First-principles data

We ran GFN1-xTB (tight binding) on WTiS2Se2 in P-6m2 and found that its bulk modulus is 53 GPa.

When tetragonal S2Si in I-42d, no. 122 (cell parameters taken from GeS2) is calculated with GW (G0W0@PBE), the calculated band gap is 4.60 eV.

When tetragonal BaHfO6SrTi in P42/mmc, no. 131 is calculated with MACE-MPA-0+D3(BJ) (machine-learned potential), the volume is 13.4 Å³/atom.

We ran GGA-PBE on tetragonal BiNaSSe in I41md, no. 109 ((110)-plane biaxial strain: -1.5%) and found that its lattice constant a is 5.810 Å, its lattice constant c is 11.88 Å, its density is 5.686 g/cm³, its mean distance to the nearest neighbour is 2.848 Å, its shortest distance from S to its first shell of neighbours is 2.790 Å and its longest distance from S to its first shell of neighbours is 2.980 Å.

We ran GGA-PBE on C15 NaPt2 in Fd-3m and found that its volume is 18.1 Å³/atom. As measured, it has a volume of 17.45 Å³/atom (diffraction).

When Cu2NiSn in F-43m (at 15 GPa) is calculated with GGA-PBE, the density of states within about 0.2 eV of the Fermi level is 0.352 states/eV per atom and the mean Fermi velocity is 9.013 10⁵ m/s.

When HfSiC2 in P3m1 is calculated with MACE-MPA-0 (machine-learned potential), the elastic constant C44 is 1.35 GPa.

When trigonal mercury magnesium telluride (Hg2MgTe3) in P3m1, no. 156 is calculated with AM05, the bulk modulus is 38 GPa.

When rhombohedral scandium indium gallium oxide (Sc2InGaO6) in R-3, no. 148 (R-3 chemical order, 100% hetero-pairs) is calculated with LDA, the volume is 11.1 Å³/atom.

When monoclinic tin hafnium ruthenium oxide (Sn2HfRuO6) in C2/m, no. 12 is calculated with GGA-PBE, the density is 7.737 g/cm³, the mean distance to the nearest neighbour is 2.103 Å, the lattice constant a is 9.758 Å, the lattice constant b is 5.688 Å, the lattice constant c is 5.831 Å and the β of the conventional cell is 125.6 °.

When orthorhombic titanium oxide (TiO2) in Pnma, no. 62 (+2.25% [100]/[010] shear strain) is calculated with GGA-PBEsol, the lowest optical phonon at the zone centre (negative if imaginary) is 30.10 cm⁻¹, the mean electronic relative permittivity is 4.351 and the long-wavelength refractive index (mean over directions) is 2.086. In experiments on unstrained TiO2 (anatase, I41/amd), the refractive index is 2.52 (powder, pigment). In experiments on unstrained TiO2 (rutile, P42/mnm), the electronic permittivity is 7.

When trigonal CNNbTa in P3m1, no. 156 is calculated with r²SCAN, the calculated band gap is 0.00 eV.

When orthorhombic GeO6Si2 in C222, no. 21 (at 6 GPa) is calculated with HSE06@PBE, the calculated band gap is 6.66 eV.

We ran LDA on tetragonal manganese antimonide (Mn2Sb) in P4/nmm, no. 129 (remark: not the ground state) and found that its net magnetic moment is 1.77 μB/atom. In the lab, it shows a saturation moment per atom of 0.624 μB.

When trigonal tin rhenium telluride (SnReTe4) in P3m1, no. 156 is calculated with GGA-PBE, the density of states within about 0.2 eV of the Fermi level is 0.871 states/eV per atom.

We ran GGA-PBEsol on orthorhombic Pb2SeSnTe2 in Imm2, no. 44 ((010)-plane biaxial strain: -1.6%) and found that its volume is 30.0 Å³/atom.

We ran SevenNet-0 (machine-learned potential) on triclinic hafnium titanium niobium oxide (Hf2TiNbO8) in P1, no. 1 and found that its lowest optical phonon at the zone centre (negative if imaginary) is 101.0 cm⁻¹.

We ran AM05 on trigonal indium gallium aluminum arsenide (InGaAlAs3) in P3m1, no. 156 (remark: doubtful: the gap is so narrow that the bands may be inverted) and found that its mean electron effective mass is 0.03 m_e.

When ScZnGe in P-62m is calculated with vdW-DF-C09, the bulk modulus is 91 GPa.

We ran r²SCAN on CrBiMoSb3 in Pm and found that its calculated band gap is 0.00 eV.

When orthorhombic HILa2Se2 in Pmm2, no. 25 is calculated with LDA (remark: doubtful: it includes the strain energy of another functional's geometry), the formation energy is -1.69 eV/atom.

When trigonal Ge2In2O5 in P-3m1, no. 164 is calculated with rVV10, the volume is 14.0 Å³/atom.

We ran GGA-PBEsol on rhombohedral intermetallic Na4PtPd in R-3m, no. 166 and found that its calculated band gap is 0.00 eV.

When trigonal ordered AlP0.5As0.5 in P3m1, no. 156 ((11-20)-plane biaxial strain: -3%) is calculated with GGA-PBEsol, the lowest optical phonon at the zone centre (negative if imaginary) is 42.98 cm⁻¹, the mean electronic relative permittivity is 8.977 and the long-wavelength refractive index (mean over directions) is 2.996.

We ran rev-vdW-DF2 on hexagonal ordered W0.5Mo0.5S2 in P-6m2, no. 187 and found that its volume is 17.9 Å³/atom.

When Au2In6Sn in P-3m1 (P-3m1 order with 17% unlike pairs) is calculated with GGA-PBEsol (remark: doubtful), the density of states within about 0.4 eV of the Fermi level is 0.330 states/eV per atom.

When rhombohedral BGa5N6 in R3, no. 146 is calculated with MACE-MPA-0+D3(BJ) (machine-learned potential), the formation energy is -0.62 eV/atom.

When tetragonal CaO2RuSe in P4/mmm, no. 123 (at 10 GPa) is calculated with GGA-PBE, the density of states within about 0.2 eV of the Fermi level is 0.526 states/eV per atom.

When Ta3V3GaGe in R3 is calculated with GGA-PBE, the formation energy is -0.16 eV/atom.

We ran PBE+D3(BJ) on orthorhombic S6Se2TaW3 in Imm2, no. 44 and found that its formation energy is -0.90 eV/atom.

When trigonal Cd3Mg3S5Se in P3m1, no. 156 is calculated with MACE-MPA-0 (machine-learned potential), the volume is 25.4 Å³/atom.

When orthorhombic gold oxide (AuO2) in Cmcm, no. 63 ((001)-plane biaxial strain: +3%) is calculated with PBE+D3(BJ), the volume is 14.1 Å³/atom.